Within HSE12, Ta3NbCo4Ge4 (P-43m) is found to have a lowest zone-center optical phonon frequency (negative if imaginary) of 120.4 cm-1. Within rVV10, galena (lead(II) sulfide) (ε_[110] = -1.5%, uniaxial) is found to have a lowest zone-center optical phonon frequency (negative if imaginary) of 59.60 cm-1. Within Stillinger-Weber (force field), CdHg5S2Se4 (P1) (-0.5% biaxial strain in the (001) plane) is found to have a lowest zone-center optical phonon frequency (negative if imaginary) of 51.70 cm-1. Co3Ag2Al (C2/m) was studied in EAM (force field), where its lowest zone-center optical phonon frequency (negative if imaginary) equals 90.71 cm-1. Within HSE06, SrAg4P2 (R-3m) is found to have a lowest zone-center optical phonon frequency (negative if imaginary) of 41.07 cm-1. Within rVV10, AlSeCl7 (P1) is found to have a lowest zone-center optical phonon frequency (negative if imaginary) of 39.76 cm-1. Within r2SCAN, Ga3AlAs2Sb2 (Pmm2) (+1.6% biaxial strain in (100), no Poisson relaxation) is found to have a lowest zone-center optical phonon frequency (negative if imaginary) of 55.21 cm-1. Within r²SCAN+D3(BJ), 2H-SnS2 (P-3m1) (+2.4% uniaxial strain along [11-20]) is found to have a lowest zone-center optical phonon frequency (negative if imaginary) of 195.1 cm-1, a Tr(κ_L)/3 at 300 K of 10.24 W/m·K, a lattice thermal conductivity perpendicular to the c axis at 300 K of 14.32 W/m·K, a c-axis lattice thermal conductivity at 300 K of 2.073 W/m·K and an isotopically pure lattice thermal conductivity κ_pure at 300 K, averaged over x, y and z of 10.43 W/m·K. In experiments on SnS2 (P-3m1), the thermal conductivity is 3.45 W/(m K) (nanostructure, 16 nm, in the basal plane, 295 K, microfabricated thermoelectric measurement platform). Within PBEsol, TaWCN (Pm) is found to have a lowest zone-center optical phonon frequency (negative if imaginary) of 169.4 cm-1. pyrite-type SiO2 (Pa-3) was studied in HSE06, where its lowest zone-center optical phonon frequency (negative if imaginary) equals 344.1 cm-1. Within r2SCAN, Ni7Au (Fm-3m) is found to have a lowest zone-center optical phonon frequency (negative if imaginary) of 104.0 cm-1. Within MACE-MPA-0 (machine-learned potential), LaLiO2 (R-3m) is found to have a lowest zone-center optical phonon frequency (negative if imaginary) of 174.0 cm-1. MgCa2F6 (P-31m) (+3% uniaxial strain along [0001], other dimensions held) was studied in PBEsol, where its lowest zone-center optical phonon frequency (negative if imaginary) equals -39.23 cm-1, its average electronic part of the relative permittivity equals 2.165, its direction-averaged n(0) equals 1.471 and its birefringence Δn (n_e − n_o) equals -0.042. InGaAl2Sb2As2 (Cm) (+2.4% uniaxial strain along [010]) was studied in PET-MAD-S 1.6 (machine-learned potential), where its lowest zone-center optical phonon frequency (negative if imaginary) equals 43.38 cm-1. SnGe (P-6m2) was studied in GFN1-xTB (tight binding), where its lowest zone-center optical phonon frequency (negative if imaginary) equals 28.64 cm-1. Within r2SCAN, Ag2SnGeBr6 (R3) (ε_[0001] = -3%, uniaxial) is found to have a lowest zone-center optical phonon frequency (negative if imaginary) of 27.15 cm-1.